Calculated properties

PBE predicts that a CdSnTe3(11-20) slab [R3m] (8.9 Å film) has a CBM depth below vacuum of 4.03 eV. r2SCAN gives silicon-site aluminum (Al_Si) in HfSiC2 [R3m] (1 in 7) an energy of substitution of 0.72 eV. WC gives a molybdenum(001) slab (9.4 Å film) (remark: doubtful: it includes the strain energy of another functional's geometry) a specific surface energy of 3.62 J m-2. When Mo (Im-3m) is measured, the mean surface energy is 1.96 J/m² (at melting point). HSE06@PBE predicts that Na2PtO2 [Immm] has a computed E_g (direct) of 3.301 eV. LDA gives diamond-cubic Ge [Fd-3m] a B_0 of 73 GPa. As measured, Ge (Fd-3m) has a bulk modulus of 77 GPa (diamond structure, single crystal). rSCAN predicts that SnGe3 [P6_3mc] has a density of states within about 0.4 eV of the Fermi energy of 0.061 states/eV per atom. PBE gives magnesium ditantalate [Amm2] a cell volume per atom of 17.4 Å^3/atom. In experiments on MgTa2O6 (P42/mnm), the volume is 11.38 Å³/atom (diffraction). PBEsol gives a neutral oxygen vacancy defect (v_O) (4-fold site) in SnSiO4 [P-42_1m] (24-atom cell) a computed largest gap near E_F of 2.514 eV and a computed gap between the highest occupied and lowest unoccupied levels of 2.514 eV. rev-vdW-DF2 predicts that a TiPtSi(110) slab [F-43m] (8.3 Å film) (remark: doubtful: it includes the strain energy of another functional's geometry) has a specific surface energy of 2.34 J m-2. r2SCAN gives a 2D sheet of CdTeMoO6 [P-42_1m] (2 layers) a hole effective mass (harmonic mean over directions) of 5.968 m₀. r2SCAN predicts that Ag10NiPdSn4 [Fmm2] has a density of states within about 0.4 eV of the Fermi energy of 0.331 states/eV per atom and a mixing enthalpy with respect to Pmm2 Ag5NiSn2 and Pmm2 Ag5PdSn2 of -0.172 meV per atom. PBE gives a ullmannite-type NiSbSe(001) slab (12.1 Å film) (remark: doubtful: it includes the strain energy of another functional's geometry) a specific surface energy of 0.42 J m-2. MACE-MPA-0 (machine-learned potential) gives Ge5SiN8 [I-4] a formation energy from the elements of -0.19 eV per atom. PBE+D3(BJ) predicts that antimony on a lattice site (Sb_Te) in trigonal tellurium [P3_121] (1 in 27) (remark: doubtful: the k-mesh, or the interpolation on it, may be too coarse) has an a of 4.424 Å, a lattice parameter c of 5.819 Å, an average bond length at the dopant site (2 nearest neighbors) of 2.908 Å and a relative change in volume per atom of -0.809 %. PBE gives TiMoSi4 [F222] a cell volume per atom of 13.9 Å^3/atom. PBEsol predicts that a KAgBr2(10-10) slab [P-3m1] (11.0 Å film) has a CBM depth below vacuum of 3.26 eV. PBEsol gives Al4P3As [Cm] a computed E_g (direct) of 1.577 eV. r2SCAN+D3(BJ) gives CdI2-type hafnium disulphide an a of 3.620 Å, a lattice parameter c of 5.864 Å, a D_calc of 6.054 g/cm³, an average nearest-neighbor distance of 2.534 Å and an average layer-to-layer distance of 5.864 Å. As measured, it has a = 3.63 Å (1T) and a density of 6.03 g/cm³ (hexagonal, theoretical density). LDA gives PtTe [R-3m] a density of states within about 0.4 eV of the Fermi energy of 0.468 states/eV per atom. SevenNet-l3i5 (machine-learned potential) predicts that MnCoP [Pnma] has a cell volume per atom of 11.3 Å^3/atom. When MnCoP (Pnma) is measured, the volume is 11.68 Å³/atom (diffraction). PBEsol predicts that ZrTiSi2O8 [P-4m2] has a cell volume per atom of 22.0 Å^3/atom. PET-OMat-S (machine-learned potential) predicts that P substituting for Se (site 1 of 3) in SnPt2Se6 [P-3m1] (1 in 24) (remark: doubtful: it includes the strain energy of another functional's geometry) has an energy of substitution of 0.59 eV. PBE predicts that a PtNi2(100) slab [Immm] (5.3 Å film) has a specific surface energy of 2.08 J m-2. LAK predicts that a CsRbClI(11-20) slab [R3m] (5.1 Å film) (remark: doubtful: it includes the strain energy of another functional's geometry) has a specific surface energy of 0.19 J m-2.